Calculated properties

| Formula | Space group | Case | Theory | Remark | Result | experiment |
|---|---|---|---|---|---|---|
| Hf4ZrTa5Si6 | P3 | +3.6% (0001) biaxial strain | DFT-PBEsol | - | strain normal to the (0001) plane -1.420 % | - |
| ordered Zr0.25Ti0.75O2 | Cmmm | - | r²SCAN+D3(BJ)-ATM | doubtful | mean electron mass 1.07 m_e | - |
| Heusler MnFe2Si | - | - | DFT-r2SCAN | not the ground state | density of states within about 0.2 eV of the Fermi level 0.927 states/eV per atom; mean Fermi velocity 2.567 10⁵ m/s; spin polarisation near the Fermi level -20.75 %; largest spin moment on one atom 2.246 μB | - |
| ordered PbZnS1.5Se0.5 | P3m1 | - | DFT-PBEsol | - | energy of formation -0.49 eV/atom | - |
| Au2CuSn | P-6m2 | - | rSCAN | - | density of states within about 0.2 eV of the Fermi level 0.332 states/eV per atom; mean Fermi velocity 9.850 10⁵ m/s | - |
| LiBaBi | P-6m2 | - | DFT-PBE | doubtful | hole mass (harmonic mean over directions) 0.091 m_e | - |
| WSeTe | - | free-standing 2D crystal | DFT-PBE | doubtful | mean electron mass 0.52 m_e | - |
| alpha′-Ag3In | - | - | rev-vdW-DF2 | - | volume 18.4 Å³/atom | volume 17.79 Å³/atom (diffraction) |
| KAgMnO2 | Ama2 | - | PBE+U | - | net moment 0.00 μB/atom | - |
| VSeTe | - | free-standing 2D crystal | r²SCAN+rVV10 | - | ionization energy 5.50 eV | - |
| Na2NbNO6 | R32 | - | DFT-PBE | - | energy of formation -1.37 eV/atom | - |
| Nb2MoVO8 | Pm | +2% uniaxial strain along [100] | DFT-r2SCAN | - | net moment 0.25 μB/atom | - |